Simulation summary

YGaN2 in P-4m2
functional: r²SCAN
unit-cell parameter a: 3.474 Å
unit-cell parameter c: 4.857 Å
calculated density: 5.289 g/cm3
avg. NN distance rNN: 2.073 Å
shortest bond length from Ga to its first coordination sphere: 2.023 Å
maximum first-shell bond length around gallium: 2.023 Å

MgPd2Zn3 in P6/mmm
functional: r²SCAN
unit-cell parameter a: 5.083 Å
unit-cell parameter c: 4.282 Å
calculated density: 7.508 g/cm3
avg. NN distance rNN: 2.625 Å

Mg3V2O8 in Cmce, -0.5% (001) biaxial strain
functional: r²SCAN
unit-cell parameter a: 6.001 Å
unit-cell parameter b: 11.38 Å
unit-cell parameter c: 8.321 Å
calculated density: 3.539 g/cm3
avg. NN distance rNN: 1.787 Å
shortest bond length from V to its first coordination sphere: 1.693 Å
expt.: Mg3V2O8 (Cmce): a = 6.062, b = 11.44, c = 8.315 Å (powder, 298 K, X-ray diffraction, on the paper's own axes); unstrained Mg3V2O8 (orthorhombic, Cmce): density 3.473 g/cm³ (calculated crystallographic density)

InGa2N3 in I-4m2
functional: PBEsol
unit-cell parameter a: 3.282 Å
unit-cell parameter c: 14.08 Å
calculated density: 6.488 g/cm3
avg. NN distance rNN: 1.990 Å

NbMo in Imma
functional: r²SCAN
unit-cell parameter a: 3.217 Å
unit-cell parameter b: 4.517 Å
unit-cell parameter c: 9.203 Å
calculated density: 9.379 g/cm3
avg. NN distance rNN: 2.755 Å

KMg4SbBi2 in P4/mmm, uniaxial [001] strain of +2.4%
functional: HSE06
unit-cell parameter a: 4.730 Å
unit-cell parameter c: 11.49 Å
calculated density: 4.368 g/cm3
avg. NN distance rNN: 3.047 Å
shortest bond length from K to its first coordination sphere: 4.022 Å
maximum first-shell bond length around potassium: 4.730 Å

beta-cristobalite-type GeO2 in I-42d, uniaxial [001] strain of -1.2%
functional: HSE06
unit-cell parameter a: 5.141 Å
unit-cell parameter c: 7.496 Å
calculated density: 3.508 g/cm3
avg. NN distance rNN: 1.737 Å
shortest bond length from O to its first coordination sphere: 1.737 Å
maximum first-shell bond length around oxygen: 1.737 Å
expt.: unstrained GeO2 (tetragonal, P42/mnm): density 6.28 g/cm³ (single crystal)

Li2MgCdBiSb in Pmm2
functional: HSE06
unit-cell parameter a: 4.760 Å
unit-cell parameter b: 4.761 Å
unit-cell parameter c: 6.720 Å
calculated density: 5.247 g/cm3
avg. NN distance rNN: 2.897 Å
shortest bond length from Bi to its first coordination sphere: 2.909 Å

Cu2SnS3 in Imm2, +1% (001) biaxial strain
functional: r²SCAN
unit-cell parameter a: 3.916 Å
unit-cell parameter b: 11.61 Å
unit-cell parameter c: 5.314 Å
calculated density: 4.704 g/cm3
avg. NN distance rNN: 2.323 Å
shortest bond length from S to its first coordination sphere: 2.295 Å
expt.: unstrained Cu2SnS3 (ZnS type, F-43m): density 4.74 g/cm³ (X-ray)

BaWAs3 in C2/m, P = 4.5 GPa
functional: r²SCAN
unit-cell parameter a: 16.88 Å
unit-cell parameter b: 4.519 Å
unit-cell parameter c: 7.056 Å
calculated density: 6.830 g/cm3
avg. NN distance rNN: 2.559 Å
shortest bond length from As to its first coordination sphere: 2.360 Å

hcp Cd in P6_3/mmc, P = 1.5 GPa
functional: r²SCAN
unit-cell parameter a: 2.943 Å
unit-cell parameter c: 5.701 Å
calculated density: 8.729 g/cm3
avg. NN distance rNN: 2.943 Å
shortest bond length from Cd to its first coordination sphere: 2.943 Å
maximum first-shell bond length around cadmium: 3.319 Å
expt.: Cd (distorted hcp, P63/mmc) at ambient pressure: density 8.64 g/cm³; Cd (hcp, P63/mmc) at ambient pressure: a = 2.973, c = 5.618 Å (300 K)

B4P3Sb in Amm2
functional: r²SCAN
unit-cell parameter a: 3.331 Å
unit-cell parameter b: 6.683 Å
unit-cell parameter c: 9.471 Å
calculated density: 4.063 g/cm3
avg. NN distance rNN: 1.991 Å
shortest bond length from B to its first coordination sphere: 1.925 Å